Task: estimate the r²SCAN result for Ba2MnH7 (Cm) (remark: without LO-TO splitting).
Answer: maximum zone-center phonon frequency (no LO-TO splitting) 1916 cm^-1

Task: estimate the PET-OMat-S (machine-learned potential) result for TaNb3As4 (C2).
Answer: compression modulus 165 GPa

Task: estimate the AM05 result for ScAuO2 (No. 166) (+3% equibiaxial strain in (0001)).
Answer: strain energy per atom 15.48 meV per atom and average in-plane stress (tensile positive) 5.755 GPa

Task: estimate the GGA-PBEsol result for Cd2Zn4S3Se3 (No. 156) (remark: without LO-TO splitting).
Answer: maximum zone-center phonon frequency (no LO-TO splitting) 321 cm^-1

Task: estimate the PET-MAD-S 1.6 (machine-learned potential) result for Ti2TaMoNb2C6 (C2) (-1.5% biaxial strain in the (001) plane).
Answer: strain energy per atom 6.697 meV per atom and average in-plane stress (tensile positive) -6.892 GPa

Q: What does WC give for In4NPAs2 (No. 156) (+3% equibiaxial strain in (10-10))?
A: The N(E) within ~0.2 eV of EF is 0.120 states/eV per atom.

Q: What does GGA-PBEsol give for monoclinic AlNbO4 (C2/m)?
A: The calculated smallest direct gap is 3.826 eV.

Task: estimate the HSE06 result for cesium hexafluoroosmate(V) (CsOsF6) (No. 166).
Answer: average volume per atom 19.8 Å3/atom

Q: What does HSE06 give for ordered In0.25Ga0.75P0.25Sb0.75 (No. 25)?
A: The average volume per atom is 28.0 Å3/atom.

Task: estimate the MACE-MPA-0 (machine-learned potential) result for ordered ScIn0.5Ga0.5O3 (No. 164) (-3% [0001] uniaxial strain).
Answer: strain energy per atom 7.374 meV per atom and uniaxial stress σ (positive in tension) -6.252 GPa

Task: estimate the GGA-PBEsol result for ordered Mg0.5Hg0.25Zn0.25Te0.5Se0.5 (No. 25) (remark: doubtful).
Answer: directionally averaged hole effective mass (harmonic mean) 0.246 m_0

Q: What does GGA-PBEsol give for In2Al4P3Sb3 (No. 156) (-2% equibiaxial strain in (11-20))?
A: The average volume per atom is 25.6 Å3/atom.

Task: estimate the HISS result for LuScGa4S8 (C2/m).
Answer: average volume per atom 20.4 Å3/atom

Q: What does HSE06 give for hcp cobalt (No. 194) (applied [1-100]–[0001] shear of +3%) (remark: doubtful: it relaxed to a cell whose proportions differ from the given one's by over 8%)?
A: The N(E) within ~0.2 eV of EF is 0.674 states/eV per atom, the spin polarisation of the electronic states near the Fermi level is -67.32 %, the largest on-site spin moment is 2.226 μ_B, the strain energy per atom is -0.411 meV per atom and the τ is -0.572 GPa.
In the lab, unstrained Co (P63/mmc) shows an ordered moment of 1.71 μB (powder, for Co).

Q: What does r²SCAN give for Cu2HgGeSTe2Se (Cm)?
A: The density is 6.358 g cm⁻³, the mean nearest-neighbour distance is 2.430 Å, the lattice parameter a is 8.375 Å, the unit-cell parameter b is 8.432 Å, the cell parameter along the c axis is 7.030 Å and the cell angle beta (conventional cell) is 126.2 deg.

Q: What does GGA-PBEsol give for SrCP2 (No. 166)?
A: The average volume per atom is 29.8 Å3/atom.

Q: What does vdW-DF-cx give for ScRhNiCd (No. 216)?
A: The calculated band gap is 0.00 eV.

Task: estimate the r²SCAN result for Pb3SiO6 (No. 148).
Answer: density 9.918 g cm⁻³, mean nearest-neighbour distance 2.008 Å, lattice parameter a 5.687 Å, cell parameter along the c axis 13.37 Å and mean distance d_avg of the 6 nearest atoms from the Si site 1.819 Å

Q: What does LDA give for rubidium iodide (RbI) (No. 216)?
A: The average volume per atom is 63.4 Å3/atom.
Measurements on RbI (Fm-3m) find a volume of 49.21 Å³/atom (diffraction).

Task: estimate the r²SCAN result for Ti3Ge (No. 223).
Answer: average volume per atom 15.9 Å3/atom

Q: What does r2SCAN+D3(BJ) give for CdScAsSe (No. 160)?
A: The orientationally averaged electronic relative permittivity εr,∞ is 7.099, the mean long-wavelength refractive index is 2.664 and the birefringence (ne − no) is 0.131.

Q: What does HISS give for Nb3AlC2 (P63/mmc)?
A: The average volume per atom is 13.1 Å3/atom.

Q: What does r²SCAN give for PdAl2 (No. 225) (+3.6% equibiaxial strain in (001))?
A: The density is 5.023 g cm⁻³, the mean nearest-neighbour distance is 2.585 Å, the minimum distance from Pd to its nearest neighbors is 2.585 Å, the maximum first-shell Pd–neighbour separation r_max is 2.585 Å and the ε⊥ (normal to the (001) plane) is -3.901 %.

Task: estimate the HSE06 result for LiAsN2 (No. 122).
Answer: heat of formation -0.18 eV/atom

Task: estimate the r²SCAN result for Rb2HOBr (No. 11) (+1% [001] uniaxial strain).
Answer: εs 5.9

Q: What does HSE06 give for Zr2As (No. 139)?
A: The compression modulus is 129 GPa.

Q: What does HSE06 give for L10 FePt (P4/mmm) (at 6 GPa) (remark: without LO-TO splitting)?
A: The maximum zone-center phonon frequency (no LO-TO splitting) is 256 cm^-1.

Task: estimate the HSE06+D3(BJ) result for Cu2VTeS3 (No. 8).
Answer: average volume per atom 20.3 Å3/atom

Task: estimate the r²SCAN result for K3SbTe3 (No. 160) (remark: doubtful).
Answer: εs 8.7

Task: estimate the GFN1-xTB (tight binding) result for ordered Ge0.25Si0.75 (No. 10).
Answer: frequency of the highest optical mode at Γ in the computed cell 443.7 cm^-1

Q: What does HSE06 give for ordered Sc3Si0.5Ge0.5C (No. 225)?
A: The calculated band gap is 0.00 eV.

Q: What does HSE06 give for Pt2In2Sn (No. 164) (remark: doubtful: it includes the strain energy of another functional's geometry)?
A: The heat of formation is -0.56 eV/atom.